1. tantalum tungsten telluride TaWTe4 (P-6m2): optB88-vdW E_form -0.19 eV/atom
2. ordered Ge0.5Si0.5O2 (P-6m2): DFT (PBEsol) (remark: doubtful) harmonic mean of the directional hole effective masses 1.813 mₑ
3. intermetallic RuNiCu3 (I4mm), ε_biax = -2.4% in the (110) plane: PET-OMat-S (machine-learned potential) strain energy 8.574 meV atom⁻¹, mean in-plane stress σ∥ (positive = tensile) -5.000 GPa
4. aluminum oxide Al2O3 (R-3): PBE+D3 (remark: doubtful: it includes the strain energy of another functional's geometry) E_form -3.01 eV/atom; vs experimental value: Al2O3 (phase not stated): formation enthalpy = -390 kcal/mol, or -3.382 eV/atom
5. indium telluride InTe (P6_3/mmc), (0001) biaxial strain, ε∥ = -3.6%, ε⊥ = 0: PBE+D3(BJ) lowest zone-center optical phonon frequency (negative if imaginary) 21.23 1/cm
6. Zn3S2Se (I-4m2): WC calculated VBM–CBM gap 1.68 eV
7. rock-salt CaO, 3 GPa: GW (G₀W₀@PBE) calculated smallest direct gap 6.388 eV; vs experimental value: CaO (NaCl structure, Fm-3m) at ambient pressure: smallest direct gap = 6.88 eV (2 K, at X)
8. Cs2SiF6 (Fm-3m): r2SCAN+D3(BJ) volume 19.1 Å3/atom; vs experimental value: volume = 19.52 Å³/atom (diffraction)
9. B20 RuSi, 3 GPa: DFT (PBE) (remark: without LO-TO splitting) ω_max(Γ) 440 1/cm
10. ordered Zr0.8Hf0.2N (R-3m): DFT (PBEsol) E_form -1.97 eV/atom
11. ordered Cd0.25Zn0.75S0.625Se0.375 (P3m1): MACE-MPA-0 (machine-learned potential) volume 22.9 Å3/atom
12. intermetallic TaTiWMo (Pmmn), -3% [100] uniaxial strain: MACE-MPA-0 (machine-learned potential) volume 16.3 Å3/atom